First-principles data

GGA-PBE predicts that Ge3 S1 Se1 Te1 (space group Cm) (remark: without LO-TO splitting) has a maximum zone-center phonon frequency (no LO-TO splitting) of 231 1/cm.

PET-OMat-S (machine-learned potential) gives HfSi3C3Sn (space group Cm) (remark: without LO-TO splitting) a maximum zone-center phonon frequency (no LO-TO splitting) of 798 1/cm.

r2SCAN+D3(BJ)-ATM predicts that α-silicon nitride (-2.4% biaxial strain in the (0001) plane) (remark: without LO-TO splitting) has a maximum zone-center phonon frequency (no LO-TO splitting) of 1089 1/cm. Experiment gives unstrained Si3N4 (P31c) a highest zone-centre phonon of 1034 cm⁻¹ (powder, Raman spectroscopy at room temperature).

r2SCAN meta-GGA predicts that antiperovskite lithium oxychloride (remark: without LO-TO splitting) has a maximum zone-center phonon frequency (no LO-TO splitting) of 579 1/cm.

r2SCAN+rVV10 predicts that Br2 P1 Pb1 Sc1 (space group P-6m2) (remark: without LO-TO splitting) has a maximum zone-center phonon frequency (no LO-TO splitting) of 394 1/cm.

DFT-LDA predicts that cubic calcium fluoride (+1% biaxial strain in the (111) plane, other dimensions held) (remark: without LO-TO splitting) has a maximum zone-center phonon frequency (no LO-TO splitting) of 330 1/cm. In the lab, unstrained CaF2 (fluorite, Fm-3m) shows a highest zone-centre phonon of 323 cm⁻¹ (single crystal, 300 K, Raman spectroscopy).

GGA-PBEsol gives Cd4 Mg2 Se1 Te5 (space group Pmm2) (remark: without LO-TO splitting) a maximum zone-center phonon frequency (no LO-TO splitting) of 282 1/cm.

GGA-PBE gives ScTaO4 (scandium tantalate) (space group P-4m2) (remark: without LO-TO splitting) a maximum zone-center phonon frequency (no LO-TO splitting) of 663 1/cm.